Formula & Space group & Functional & Formation energy [eV/atom] & lab value \\
\hline
UB2O6 & C2/c & PBEsol & -2.70 & formation enthalpy -2543 kJ/mol (298.15 K, reaction calorimetry) \\
RbK2(SeO3)F & Cm & r2SCAN & -1.92 & - \\
ZrTe2Se & P21/m & vdW-DF3-opt2 & -0.83 & - \\
BaAlPbH & P3m1 & r2SCAN+rVV10 & -0.56 & - \\
beta-Hg(IO3)2 & - & r2SCAN & -0.32 & - \\
ZrRuH & P4/mmm & PBE & -0.42 & - \\
B2 TiTc & - & PBEsol & -0.48 & - \\
Sc2PCl2 & P-3m1 & r2SCAN+rVV10 & -2.16 & - \\